Simulation summary

Task: estimate the WC result for AgIrS2 (R-3m, No. 166) (fixed AuIrS2 cell).
Answer: calculated band gap 0.8 eV

Task: estimate the rev-vdW-DF2 result for TiPtAl (P63/mmc, No. 194).
Answer: calculated band gap 0.0 eV

Task: estimate the PBEsol+SOC result for TaNbCo4Al6 (I4/mmm, No. 139).
Answer: calculated band gap 0.0 eV

When unstrained Sr2CuO3 (Immm) is measured, the optical gap is 1.5 eV (roughly, the absorption edge, at an unstated temperature).
Q: What does LDA give for distrontium copper trioxide (Sr2CuO3) (Immm, No. 71) (+1.2% isotropic strain within the (001) plane)?
A: The calculated band gap is 0.0 eV.

Task: estimate the LDA result for L12 MnPd3 (Pm-3m, No. 221).
Answer: calculated band gap 0.0 eV

In experiments on AuCu3 (phase not stated), the band gap is 0 eV (metallic, no gap).
Task: estimate the HSE06 result for AuCu3 (Pmmm, No. 47).
Answer: calculated band gap 0.0 eV

Task: estimate the HSE06 result for strontium dibromide (SrBr2) (Fm-3m, No. 225) (fixed BaBr2 cell).
Answer: calculated band gap 4.9 eV

Task: estimate the HISS result for HfRhPdSn (F-43m, No. 216) (fixed HfRhNiSn cell).
Answer: calculated band gap 0.0 eV

In the lab, unstrained GaSb (zincblende, F-43m) shows a band gap of 0.81 eV (4 K).
Q: What does M06-SX give for gallium(III) antimonide (GaSb) (biaxially strained by +2% in the (001) plane, cell otherwise fixed)?
A: The calculated band gap is 0.6 eV.

Q: What does HSE06 give for AgCu2AsTe4 (I-42m, No. 121) (remark: doubtful)?
A: The calculated band gap is 0.2 eV.

Task: estimate the HSE06 result for ordered ZnS0.5Se0.5 (I-42d, No. 122).
Answer: calculated band gap 2.8 eV

Q: What does RS-DDH give for CsCu2BiCl6 (R-3, No. 148) (under uniaxial strain of -1% in the [0001] direction)?
A: The calculated band gap is 4.6 eV.

In experiments on unstrained SiC (33R, R3m), the band gap is 3.0 eV (4.2 K).
Q: What does v2-sregTM give for 33R-carborundum (-0.5% isotropic strain within the (11-20) plane)?
A: The calculated band gap is 2.0 eV.

Task: estimate the PBEsol+D3(BJ) result for RbLiZnS2 (C2/c, No. 15) (+4.5% isotropic strain within the (100) plane).
Answer: calculated band gap 2.3 eV

When unstrained TiSi2 (C49, Cmcm) is measured, the band gap is 0 eV (metallic, no gap).
Q: What does HISS give for C49 TiSi2 (Cmcm) (+1% biaxial strain in the (100) plane)?
A: The calculated band gap is 0.0 eV.

Task: estimate the LDA result for CaLa2Cu (P4/mmm).
Answer: calculated band gap 0.0 eV

Task: estimate the HSE06 result for Ga2Al2BAs5 (R3m) (+1.5% biaxial strain in the (10-10) plane).
Answer: calculated band gap 0.7 eV

Q: What does r2SCAN give for VRh (Cmcm)?
A: The calculated band gap is 0.0 eV.

Q: What does optB88-vdW give for Ca2AgAu4Sb3 (P-4m2, No. 115)?
A: The calculated band gap is 0.0 eV.

Q: What does HSE06 give for BaPdZn3 (I4mm, No. 107)?
A: The calculated band gap is 0.0 eV.

Q: What does HISS+SOC give for Pd3AuZn4 (P4/mmm, No. 123)?
A: The calculated band gap is 0.0 eV.

Q: What does r2SCAN give for zirconium orthogermanate (ZrGeO4) (Cmmm, No. 65) (+0.75% isotropic strain within the (001) plane)?
A: The calculated band gap is 1.9 eV.

Q: What does GW (G0W0 from HSE06) give for double perovskite MgLa2GeO6 (at 15 GPa)?
A: The calculated band gap is 6.7 eV.

Q: What does HSE06+D3(BJ) give for carbon dioxide (CO2) (R-3c, No. 167) (at 2 GPa)?
A: The calculated band gap is 8.6 eV.

Q: What does B1WC give for LuIn2Ga2N5 (Imm2, No. 44)?
A: The calculated band gap is 1.5 eV.

Q: What does PBEsol give for TiZr5C3 (R3)?
A: The calculated band gap is 0.0 eV.

Task: estimate the HISS result for Zr2HfS2Se4 (P3m1).
Answer: calculated band gap 1.3 eV

Experiment gives unstrained Sn (Fd-3m) a band gap of 0 eV (at an unstated temperature).
Task: estimate the HSE06 result for alpha-elemental tin (Fd-3m, No. 227) (ε = +1.6% along [001], all other strain components zero).
Answer: calculated band gap 0.0 eV

Q: What does mBEEF give for InSnSb (P63mc, No. 186) (under uniaxial strain of -2.4% in the [0001] direction)?
A: The calculated band gap is 0.0 eV.

Q: What does PBEsol give for Cd3ZnSeTe3 (Pmm2)?
A: The calculated band gap is 0.6 eV.

Task: estimate the AM05 result for LaCu2ZnHg (F222, No. 22).
Answer: calculated band gap 0.0 eV

Q: What does PBEsol give for AlBAs2 (P-4m2, No. 115) (-1% isotropic strain within the (001) plane)?
A: The calculated band gap is 0.4 eV.